compound, symmetry, system, method, remark, highest phonon wavenumber at q = 0 (without LO–TO splitting) [cm-1], measured
ordered Sn0.5Ge0.25Si0.25O2, Cmmm, under biaxial strain of -0.5% in the (010) plane, DFT-PBEsol, without LO-TO splitting, 812, -
Al5PAs4, R3m, -, DFT-PBEsol, without LO-TO splitting, 434, -
LiZnN, F-43m, +0.8% biaxial strain in the (110) plane, CHGNet 0.3.0 (machine-learned potential), without LO-TO splitting, 390, -
rock-salt InN, Fm-3m, -, AM05, without LO-TO splitting, 270, "InN (F-43m): highest zone-centre phonon = 457 cm⁻¹ (film, Raman scattering)"